We ran r²SCAN on ZrTi₂O (#9) and found that its cell volume per atom is 15 Å^3/atom. Measurements on ZrTi2O (Cmmm) find a volume of 15.04 Å³/atom (diffraction).